First-principles data

Formula, Space group, Case, measured, Theory, Result
TiGaAl2, I4/mmm, -, -, DFT (r2SCAN), bulk modulus 115 GPa
zirconium tantalum niobium nitride ZrTa3NbN6, "P6322, hexagonal", (11-22)-oriented surface, -, DFT (r2SCAN), surface energy σ 2.3 J/m2
scandium titanium nitride ScTiN2, "P63/mmc, hexagonal", -, -, DFT (r2SCAN), E_f -2.0 eV per atom
CdIn2SiN4, Pmn21, -, -, DD-r2SCANH with spin-orbit coupling, DD-r2SCANH minimum direct gap minus fundamental gap 0.29 eV
Bi5Pd2Ge3Sb5O30, "C2, monoclinic", -, -, r2SCAN+rVV10, E_f -1.5 eV per atom
Cu21OTe16, "Pm, monoclinic", "wavelength: 633, thickness: 10", -, "r2SCAN, from the optical spectrum", plasma frequency of the conduction electrons 2.21 eV
intermetallic Rh3PbSn2, "P-62m, hexagonal", -, -, DFT (r2SCAN), density 10.47 g/cm³; energy relative to competing phases -26 meV per atom; cohesive energy of the solid 4.68 eV per atom; DOS at E_F 0.26 per eV per atom
LiSr6Ga6TaO18, "R-3, rhombohedral", -, -, DFT (r2SCAN), shear elastic modulus 28 GPa; modulus of elasticity in tension 70 GPa
LiLuTiO4, Pnma, -, -, "an independent-particle absorption spectrum (r2SCAN, shifted to HSE06's gap)", Δn at 589 nm (for hν < direct E_g) 0.129; index of refraction at λ = 589 nm (if hν is below the direct bandgap) 2.15; calculated absorption onset offset E_onset − E_g 0.21 eV; birefringence at a wavelength of 589 nm 0.129; real part of the complex refractive index at 589 nm 2.15
SnGeO4, "Cmmm, orthorhombic", -, -, hybrid DFT (HSE06), calculated band-gap energy 3.0 eV
lanthanum gold bismuth antimonide La3Au3BiSb3, "R3c, rhombohedral", "temperature: 900, bands: hse06, carriers: holes, doping: 19", -, "strained cells' levels (r2SCAN, without spin-orbit coupling)", deformation potential E_def of the valence band 1.0 eV
intermetallic GdMnNi3Cu, "R3m, rhombohedral", -, -, DFT (r2SCAN), total magnetic moment per atom 0.3 μB/atom
Cs2Rb8Cr11Te16, Cm, -, -, DFT (r2SCAN), mean atomic volume 36 A^3/atom
RbTaVO5F, Cc, -, -, DD-r2SCANH with spin-orbit coupling, DD-r2SCANH minimum direct gap minus fundamental gap 0.20 eV
yttrium copper oxide Y2Cu2O5, "Pmmn, orthorhombic", -, Y2Cu2O5 (Pna21): volume = 13.07 Å³/atom (diffraction), r2SCAN+U, mean atomic volume 14 A^3/atom
cesium nickel oxide Cs2NiO3, "Cmcm, orthorhombic", -, -, r2SCAN+U, total magnetic moment per atom 0.0 μB/atom